According to PET-OMAD-S (machine-learned potential), TiO2 (P3_121) has a cell volume per atom of 19.6 A^3/atom. In experiments on TiO2 (P42/mnm), the volume is 10.38 Å³/atom (diffraction).

At the PET-OMAD-S (machine-learned potential) level, WGe2 (I4/mmm) shows a cell volume per atom of 14.9 A^3/atom.

At the PBEsol level, In2Ga2P3As (Pm) shows a cell volume per atom of 23.3 A^3/atom.

According to PBEsol, Mg2ZnHgSTe3 (Pmm2) has a cell volume per atom of 29.3 A^3/atom.